Computed values

Calculations on WTi3O8 in C2/m with AM05 (remark: doubtful: the result may owe much to the strain of another method's geometry) yield a degree of spin polarisation around E<sub>F</sub> of 3.43 % and a maximum site-projected spin moment of 0.090 μ_B. With PET-OMAD-S (machine-learned potential), we obtain for ZnSO<sub>4</sub> in F-43m a mean atomic volume of 19.7 Å³/atom. Experiment gives ZnSO4 (Pnma) a volume of 11.48 Å³/atom (diffraction). With LDA, we obtain for TiSi<sub>3</sub>Ge<sub>4</sub> in P-43m a bulk modulus K of 77 GPa. Calculations on intermetallic PtNiGa<sub>2</sub> in P4/mmm with PET-OMat-S (machine-learned potential) yield a formation enthalpy of -0.40 eV atom⁻¹. Calculations on PbCd<sub>2</sub>SeTe<sub>2</sub> in Imm2 with r²SCAN yield a formation enthalpy of -0.50 eV atom⁻¹. Calculations on GeSiO<sub>4</sub> in Ima2 (at 3 GPa) with PBE (remark: doubtful) yield a hole effective mass m<sub>h</sub>* harmonically averaged over directions of 2.028 m_e. With MACE-MPA-0 (machine-learned potential), we obtain for MnCoPtNi9 in P4mm a lowest optical-branch frequency at the BZ center (negative for an imaginary mode) of 90.26 1/cm. With r²SCAN, we obtain for Ba<sub>2</sub>LaSbO<sub>6</sub> in R-3 (+1% biaxial strain in the (0001) plane) (remark: doubtful) a m<sub>e</sub>* of 0.68 m_e. With optB86b-vdW, we obtain for Cs2MoNaF6 in Fm-3m a magnetic moment per atom of 0.30 μB/atom. With PBE, we obtain for RbNbO<sub>3</sub> (rubidium niobium oxide) in P4mm a lowest optical-branch frequency at the BZ center (negative for an imaginary mode) of 97.52 1/cm. With r²SCAN, we obtain for C15 CsBi<sub>2</sub> a theoretical E<sub>gap</sub> of 0.00 eV. As measured, CsBi2 (Fd-3m) has a band gap of 0 eV (a metal, no gap). With PBE, we obtain for Ge<sub>2</sub>C in Fd-3m a bulk modulus K of 60 GPa. With MACE-MPA-0+D3(BJ) (machine-learned potential), we obtain for La<sub>5</sub>LuO<sub>9</sub> (lanthanum lutetium oxide) in P3m1 a lowest optical-branch frequency at the BZ center (negative for an imaginary mode) of 42.95 1/cm. Calculations on Cd<sub>3</sub>STe<sub>2</sub> in P3m1 with PBE yield a C44 of 11.63 GPa, a polycrystalline Poisson's ratio ν (Hill average) of 0.342, a longitudinal wave velocity of the polycrystalline aggregate of 3.289 km/s, a S-wave velocity of the polycrystalline material of 1.611 km/s and a Debye temperature from elastic constants of 167.6 K. Calculations on D022 TiAl<sub>3</sub> with PBE yield a density of electronic states g(E) within roughly 0.2 eV on either side of the Fermi level of 0.436 states/eV per atom. Calculations on WSTe in R3m (+1% biaxial strain in the (0001) plane) with PET-OMat-S+D3(BJ) (machine-learned potential) (remark: without LO-TO splitting) yield a highest Γ-point phonon frequency of 393 1/cm. With r²SCAN, we obtain for rock-salt SnTe (at 3 GPa) a mean atomic volume of 30.4 Å³/atom. When SnTe (Fm-3m) at ambient pressure is measured, the volume is 31.45 Å³/atom (diffraction). Calculations on a two-dimensional (2D) nanosheet of GeInSbTe<sub>4</sub> with PBE (remark: doubtful) yield an electron affinity of 4.85 eV. With PBE, we obtain for CsNiCl3-type CsCdBr<sub>3</sub> a lowest optical-branch frequency at the BZ center (negative for an imaginary mode) of 14.22 1/cm, an average high-frequency dielectric constant of 3.267, a polarization-averaged long-wavelength refractive index of 1.808 and a refractive index difference n<sub>e</sub> − n<sub>o</sub> of 0.075. Experimentally, it has a refractive index of 1.76 (at 1000 nm, quoted in a review table). With r²SCAN, we obtain for ZnGeN<sub>2</sub> in R3m a mean atomic volume of 11.5 Å³/atom. Experimentally, ZnGeN2 (Pna21) has a volume of 11.40 Å³/atom (diffraction). Calculations on Hf<sub>3</sub>SnO<sub>8</sub> (hafnium tin oxide) in P-4m2 (at 6 GPa) with LAK yield a theoretical direct band gap of 3.787 eV. Calculations on CaRuO<sub>3</sub> (calcium ruthenium oxide) in I4/mcm with PBE yield a unit-cell parameter a of 5.435 Å, a c of 7.937 Å, a crystal density of 5.358 g cm⁻³ and a mean NN distance of 2.076 Å. Calculations on TaPtSe4 in C2/m (at 4 GPa) with PBE+D3(BJ) yield a density of electronic states g(E) within roughly 0.2 eV on either side of the Fermi level of 0.563 states/eV per atom. Calculations on a sheet of PbSnO2 (+1% uniaxial strain in its plane, at right angles to a shortest lattice vector) with LDA yield a theoretical E<sub>gap</sub> of 2.57 eV. With r²SCAN, we obtain for WGeSi in Cm a density of electronic states g(E) within roughly 0.2 eV on either side of the Fermi level of 0.108 states/eV per atom. With PBE+D3(BJ), we obtain for Pt<sub>2</sub>SSe<sub>3</sub> in Pm a mean atomic volume of 19.1 Å³/atom. With MACE-MPA-0 (machine-learned potential), we obtain for intermetallic Li<sub>4</sub>Au<sub>2</sub>AgAl in R-3m (remark: without LO-TO splitting) a highest Γ-point phonon frequency of 400 1/cm. With PBEsol, we obtain for zinc-blende GaSb in F-43m a Hill shear modulus of 30.22 GPa, an E<sub>Hill</sub> of 75.21 GPa, a C11 of 77.33 GPa, a C12 of 34.81 GPa, a C44 of 38.26 GPa and a polycrystalline Poisson's ratio ν (Hill average) of 0.244. In the lab, it shows a shear modulus of 34.2 GPa (isotropic average of measured elastic constants), a Young's modulus of 76 GPa (sphalerite), a C11 of 88.39 GPa (298 K, ultrasonic wave velocities), a C12 of 40 GPa, a C44 of 43.2 GPa (ZnS type, single crystal, adiabatic) and a Poisson's ratio of 0.31 (zincblende). Calculations on 2H-SiC in P6<sub>3</sub>mc (-0.5% uniaxial strain along [0001]) with r²SCAN yield a theoretical direct band gap of 4.451 eV. When unstrained SiC (3C, F-43m) is measured, the smallest direct gap is 6.0 eV (298 K). With PBEsol, we obtain for GaAl<sub>3</sub>O<sub>6</sub> (gallium aluminum oxide) in R3 (+3.6% shear strain between [11-20] and [0001]) a mean NN distance of 1.866 Å, a minimum distance from Ga to its nearest neighbors of 1.894 Å and a maximum first-shell bond length around gallium of 2.127 Å. Calculations on chalcopyrite CdGeAs<sub>2</sub> (+1.5% biaxial strain in the (001) plane) with LDA yield a lowest optical-branch frequency at the BZ center (negative for an imaginary mode) of 45.00 1/cm. Calculations on Sr<sub>2</sub>CoVO<sub>6</sub> (strontium cobalt vanadium oxide) in P4/mmm with PET-OMat-S (machine-learned potential) (remark: without LO-TO splitting) yield a highest Γ-point phonon frequency of 601 1/cm.